First-principles data

| Crystal | Symmetry | Case | Functional | Remark | Result | measured |
|---|---|---|---|---|---|---|
| In2PAs | P-4m2 | biaxial ε∥ = +2.25%, (001) plane | PBE+D3 | without LO-TO splitting | highest zone-center phonon 283 cm-1 | - |
| SrScGeH | P3m1 | on the lattice of SrAlGeH | PBEsol | - | elastic constant C11 116.8 GPa; elastic constant C12 74.54 GPa; elastic constant C13 69.57 GPa; elastic constant C33 10.43 GPa; elastic constant C44 38.66 GPa | - |
| ScGaN2 | P3m1 | biaxial ε∥ = +1%, (11-20) plane | PET-OMAD-S (machine-learned potential) | - | energy relative to the unstrained cell 1.963 meV/atom; mean in-plane stress, positive in tension 2.481 GPa | - |
| Cd3SeTe2 | P63mc | - | HSE06@PBE | - | theoretical smallest direct gap 1.056 eV | - |
| aluminium monoxycarbide | P-4m2 | - | BLYP | doubtful: it includes the strain energy of another functional's geometry | energy relative to the R3m order -162.6 meV/atom | - |
| simple cubic elemental antimony | - | at 1.5 GPa | PBE | - | density of states within about 0.2 eV of the Fermi level 0.487 states/eV per atom; mean Fermi velocity 15.78 10⁵ m/s | - |
| GeScInSe4 | I-4m2 | uniaxial [001] strain of -2% | MACE-MPA-0 (machine-learned potential) | - | energy relative to the unstrained cell 2.960 meV/atom; uniaxial stress, positive in tension -2.008 GPa | - |
| HfGe3O8 | Pmmm | - | PBE | - | formation energy -2.03 eV/atom | - |
| ScNbAs2 | P-6m2 | - | PBEsol | - | volume 18.5 Å³/atom | - |
| GeSi5N8 | I-4 | biaxial ε∥ = +2%, (110) plane | GLLB-SC | - | electron effective mass 0.50 m_e | - |
| In2Sc5N7 | I-4m2 | - | MACE-MPA-0 (machine-learned potential) | - | formation energy -1.16 eV/atom | - |
| MnB2O4F | P32 | - | r2SCAN | - | largest spin moment on one atom 3.790 μB | - |
| hexagonal diamond elemental silicon | P63/mmc | biaxial ε∥ = +0.5%, (10-10) plane | spline MEAM (force field) | - | energy relative to the unstrained cell 0.674 meV/atom; mean in-plane stress, positive in tension 1.085 GPa | - |
| InAlSn4N2 | P-6m2 | - | SevenNet-0 (machine-learned potential) | - | volume 21.6 Å³/atom | - |
| AuCu | Pm-3m | - | PET-OMAD-S (machine-learned potential) | - | formation energy -0.04 eV/atom | AuCu (P4/mmm): formation enthalpy = -18 kJ/mol |
| H2FeO2 | - | sheet, +1% biaxial strain in its plane | r2SCAN | - | ionization potential 1.34 eV | - |
| CuInNCl | R3m | - | LDA | doubtful: it includes the strain energy of another functional's geometry | formation energy -0.07 eV/atom | - |
| rock salt gallium mononitride | - | - | HSE06@PBE | - | theoretical smallest direct gap 3.436 eV | GaN (2H, P63mc): band gap = 3.4 eV |
| HfZrN2 | C2/m | - | CHGNet 0.3.0 (machine-learned potential) | - | volume 11.9 Å³/atom | - |
| HfZr3C4 | C2/m | +1.5% biaxial strain in the (010) plane | SevenNet-l3i5 (machine-learned potential) | - | volume 13.3 Å³/atom | - |
| GeSi7 | Pm | - | HSE06 | - | theoretical band gap 0.94 eV | - |
| InGaBi2 | P3m1 | - | LDA | - | theoretical band gap 0.00 eV | - |
| Ni2GeSi | Pmc21 | [001] axis strained by +3%, remaining dimensions unchanged | PBE | doubtful | energy relative to the unstrained cell 8.564 meV/atom | - |
| SnGeSeTe | R3m | +2.25% shear strain between [0001] and [1-100] | r2SCAN | - | hole mass (harmonic mean over directions) 0.107 m_e | - |
| InBAsP | Pmn21 | - | PBEsol | - | bulk modulus 90 GPa | - |
| CoAl7 | Pmmm | biaxial ε∥ = +1%, (001) plane | MEAM (force field) | - | volume 15.4 Å³/atom | - |
| Ni2CoPd | P4/mmm | - | PBEsol | - | magnetic moment 0.83 μB/atom | - |
| ScInO3 | R32 | - | PBE | without LO-TO splitting | highest zone-center phonon 592 cm-1 | - |
| PbSnSSe | Amm2 | uniaxial [100] strain of -2% | r²SCAN+rVV10 | - | energy relative to the unstrained cell 2.013 meV/atom; uniaxial stress, positive in tension -1.213 GPa | - |
| WMoS4 | - | two-dimensional crystal, in-plane strain: +0.5%, biaxial | r2SCAN | - | electron affinity 4.27 eV | - |
| phenacite-type trigermanium tetranitride | - | - | CHGNet 0.3.0+D3(BJ) (machine-learned potential) | - | volume 12.5 Å³/atom | - |
| elemental sulfur | Pbam | uniaxial [001] strain of +1% | r²SCAN+rVV10 | - | density of states within about 0.2 eV of the Fermi level 0.474 states/eV per atom; mean Fermi velocity 7.676 10⁵ m/s | - |